La3Zn2 (space group I4/mmm), (101) surface, 11.0 Å film
functional: LDA
E_vac − EF: 3.39 eV

MgZn2P2 (space group P-3m1)
functional: TASK
average electron effective mass: 0.30 m_0

1T-HfS2 (space group P-3m1), sheet, 2 layers
functional: rev-vdW-DF2
energy of cleavage: 0.33 J m⁻²

CuAgAl2STe3 (space group P1)
functional: HSE06
average electron effective mass: 0.18 m_0

rhombohedral Ba₄PtO₆ (space group R3̄c)
functional: r²SCAN+D3(BJ)
computed largest Eg near the Fermi energy: 2.222 eV
computed gap between the highest occupied and lowest unoccupied levels: 2.222 eV

MoSi2-type Au₂Al (101) surface, 9.3-Å-thick slab
functional: r2SCAN
nearest-neighbor distance averaged over all atoms: 2.582 Å
film thickness (nucleus to nucleus): 7.658 Å
min. internuclear distance: 2.544 Å

MgGa3 (space group Pm-3m)
functional: LDA
remark: doubtful
density of electronic states g(E) within roughly 0.4 eV on either side of the Fermi level: 0.411 states/eV per atom

beta-B₃Si
functional: GW (G₀W₀@r²SCAN)
computed largest Eg near the Fermi energy: 2.037 eV
computed gap between the highest occupied and lowest unoccupied levels: 2.037 eV
experiment: band gap = 2.0 eV (diffuse reflectance)

monoclinic CaZrP₂O₈ (space group C2/m)
functional: r2SCAN
Voigt–Reuss–Hill shear modulus: 47.71 GPa
Young's modulus (Voigt–Reuss–Hill average): 117.0 GPa
νH: 0.226
aggregate compressional wave velocity VP: 6.318 km/s
S-wave velocity of the polycrystalline material: 3.758 km/s
Debye temperature (elastic): 524.7 K

tetragonal CuIn₃P₂Te₂ (space group P4̄m2)
functional: r2SCAN
lattice parameter a: 4.286 Å
lattice parameter c: 12.17 Å

RbNaSe (space group P4/nmm)
functional: PBEsol
softest optical mode frequency at q = 0 (negative if unstable): 60.60 1/cm
average high-frequency dielectric constant: 4.008
mean long-wavelength refractive index: 2.002
optical birefringence (extraordinary minus ordinary): -0.007

Ca8Y (space group I4/mmm), (001) surface, 8.2 Å film
functional: HSE06
computed bandgap energy: 0.00 eV

GaSnBi, slab cut parallel to the (110) plane, around 12 Å in thickness
functional: PBEsol
E_vac − EF: 4.05 eV

1T-SiTe₂ (space group P3̄m1), Cu dopant on a Si site (Cu_Si), 1 of 9 replaced
functional: rev-vdW-DF2
remark: doubtful: it includes the strain energy of another functional's geometry
ΔE_sub: 0.07 eV

monoclinic YAgAl₂ (space group C2/m), neutral vacant Al site (Va_Al), supercell size: 36 atoms, reference: pure elements
functional: r2SCAN
formation enthalpy: 1.80 eV

orthorhombic Si₄CGe₃ (space group Pmm2)
functional: GFN1-xTB (tight binding)
cell volume per atom: 19.4 A^3/atom

tetragonal Hf₅CN₄ (001) surface (space group I4/mmm), 11.3-Å-thick slab
functional: LDA
E_vac − EF: 2.28 eV

La2Y4Sn3O2 (space group I4/mmm)
functional: PBEsol
softest optical mode frequency at q = 0 (negative if unstable): 48.34 1/cm

hexagonal Ca₃MnGa₃Ge₂ (space group P6̄2m)
functional: MACE-MPA-0 (machine-learned potential)
cell volume per atom: 21.3 A^3/atom

orthorhombic V₅Si (space group Cmmm)
functional: optB88-vdW
density of electronic states g(E) within roughly 0.2 eV on either side of the Fermi level: 0.993 states/eV per atom

monoclinic InGaAl₂O₆ (100) surface (space group C2/c), 8.0-Å-thick slab
functional: r²SCAN+D3(BJ)-ATM
computed minimum direct band gap: 2.793 eV

orthorhombic EuHgGeSe₄ (space group Ama2), Al dopant on a Ge site (Al_Ge), 1 of 4 replaced
functional: PET-OMat-S (machine-learned potential)
ΔE_sub: -1.48 eV

Hg6SSe5 (space group Cm), neutral Se vacancy (site 4 of 5), 24-atom cell
functional: mBEEF
computed gap between the highest occupied and lowest unoccupied levels: 0.125 eV

V3Mo2 (space group R-3m), (11-20) surface, 4.2 Å film
functional: HISS
remark: doubtful: it includes the strain energy of another functional's geometry
E_surf: 3.11 J m⁻²

tetragonal Ga₂SiS (space group I4̄2d)
functional: HSE06
elastic constant C44: 50.50 GPa
νH: 0.265
aggregate compressional wave velocity VP: 5.738 km/s
S-wave velocity of the polycrystalline material: 3.245 km/s
Debye temperature (elastic): 385.4 K

monoclinic HfTiPt₂Se₈ (space group P2/m), neutral vacant Pt site (Va_Pt) (site 1 of 2), supercell size: 24 atoms, reference: pure elements
functional: r²SCAN+D3(BJ)
formation enthalpy: 3.76 eV

cubic TiRhCuAl (space group F4̄3m), neutral Al on the Ti site (Al_Ti), supercell size: 32 atoms, reference: pure elements
functional: r2SCAN
formation enthalpy: 0.16 eV

orthorhombic PdAg₂ (001) surface (space group Pnma), 9.1-Å-thick slab
functional: MACE-MPA-0 (machine-learned potential)
E_surf: 0.92 J m⁻²

orthorhombic BaInP (space group Pnma), Se dopant on a P site (Se_P), 1 of 8 replaced
functional: PET-OMat-S (machine-learned potential)
ΔE_sub: -0.94 eV

Ag4Hg2Sn2Se7S (space group Pm)
functional: SevenNet-0 (machine-learned potential)
formation energy from the elements: -0.26 eV/atom

orthorhombic BeRuSi (space group Fmm2)
functional: r2SCAN
cell volume per atom: 11.1 A^3/atom

orthorhombic Mg₂AgGa₈ (space group Cmmm), Al dopant on a Ga site (Al_Ga) (site 3 of 3), 1 of 24 replaced
functional: r2SCAN
density of electronic states g(E) within roughly 0.4 eV on either side of the Fermi level: 0.330 states/eV per atom